Simulation summary

Compound & Space group & Case & observed & Theory & Remark & Result \\
\hline
Pb2CdSeTe2 & P3m1 & (11-20) surface, 8.7 Å film & - & HISS & - & ionization potential (IP) 5.42 eV \\
CuGeP₂ & No. 122 & (110)-oriented surface, 3.7 Å thick & - & optB88-vdW & - & WF 5.41 eV \\
TaVW₄ & No. 123 & (110)-oriented surface, 4.4 Å thick & - & r2SCAN+SOC & - & DOS within ~0.2 eV of EF 1.206 states/eV per atom \\
FePt2Ni & I-4m2 & (100) surface, 7.4 Å film & - & DFT (PBEsol) & - & surface energy 2.40 J/m² \\
Rh₃Cu₃S₈ & No. 166 & - & - & r2SCAN meta-GGA & - & length of lattice vector a 6.939 Å; c lattice constant 16.90 Å \\
InGa₄AlP₆ & No. 5 & cadmium replacing indium, on 1 of 4 sublattice sites & - & DFT (PBEsol) & doubtful & energy of substitution 0.99 eV \\
La₆P₅S & No. 12 & (010)-oriented surface, 18.9 Å thick & - & r2SCAN meta-GGA & - & DOS within ~0.2 eV of EF 0.266 states/eV per atom \\
Sr₈PtBi₅ & No. 82 & neutral platinum-on-bismuth antisite defect (site 1 of 2), supercell of 28 atoms & - & r2SCAN meta-GGA & - & DOS within ~0.4 eV of EF 0.477 states/eV per atom \\
Hf₂TiGeO₈ & No. 10 & neutral oxygen vacancy (next to 2 Hf and 1 Ti), 24-atom cell, μi = μi(pure element) & - & HSE06 hybrid DFT & doubtful & formation enthalpy 6.56 eV \\
B₄P₂AsSb & No. 160 & neutral phosphorus vacancy (site 2 of 2), supercell of 72 atoms & - & r2SCAN meta-GGA & - & calculated energy of the lowest unoccupied state relative to the highest occupied state 0.000 eV \\
FeCo₄Si₃ & No. 65 & - & - & DFT (PBEsol) & - & DOS within ~0.4 eV of EF 0.781 states/eV per atom; spin polarisation of the electronic states near the Fermi level -24.12 %; largest atomic spin magnetic moment 1.367 μ_B; orbital magnetic moment of the most magnetic element 0.046 μ_B; Voigt–Reuss–Hill shear modulus 125.5 GPa; Hill Young's modulus EH 321.2 GPa \\
Sr2CdBi2 & Cmc21 & - & - & r2SCAN meta-GGA & - & hole eff. mass (directional harmonic avg.) 0.706 m_e \\
W₂Fe₃Si & No. 194 & - & - & r2SCAN meta-GGA & doubtful & compression modulus 238 GPa \\
GeSi7 & I-42m & - & - & r2SCAN meta-GGA & - & length of lattice vector a 5.469 Å; c lattice constant 10.91 Å \\
V₆Mo & No. 12 & - & - & r2SCAN+SOC & - & DOS within ~0.2 eV of EF 1.419 states/eV per atom \\
Ag₂TcI₆ & No. 148 & neutral lithium interstitial defect, 36-atom cell, μi = μi(pure element) & - & r2SCAN+SOC & doubtful: it includes the strain energy of another functional's geometry & formation enthalpy -1.98 eV \\
Mo₃RuCo₂Si₃ & No. 156 & (112̄0)-oriented surface, 5.9 Å thick & - & r2SCAN meta-GGA & - & DOS within ~0.2 eV of EF 0.659 states/eV per atom \\
Nb₃VB₄ & No. 7 & - & - & r2SCAN+D3(BJ) & doubtful: it includes the strain energy of another functional's geometry & enthalpy of formation -0.82 eV per atom \\
silver antimony disulfide & No. 13 & (001)-oriented surface, 16.2 Å thick & - & HSE06 hybrid DFT & - & surface energy 0.12 J/m² \\
TiMo₂Ga₂ & No. 127 & (100)-oriented surface, 13.3 Å thick & - & r2SCAN meta-GGA & - & mean nearest-neighbor separation 2.527 Å; film thickness measured between the outermost atomic centers 12.12 Å; smallest interatomic separation 2.450 Å \\
CdZn₂Se₃ & No. 157 & (101̄0)-oriented surface, 12.2 Å thick & - & HSE12s+SOC & - & ionization potential (IP) 6.25 eV \\
BaAu2P4 & Fddd & - & volume = 22.54 Å³/atom (293 K, diffraction) & PET-OMAD-S (machine-learned potential) & - & atomic volume 22.0 Å³ per atom \\
Hf₂Co₂In & No. 127 & (100)-oriented surface, 10.6 Å thick & - & HSE06 hybrid DFT & - & WF 3.53 eV \\
AlB2-type yttrium diboride & - & - & - & LDA (VWN) & - & DOS within ~0.4 eV of EF 0.353 states/eV per atom \\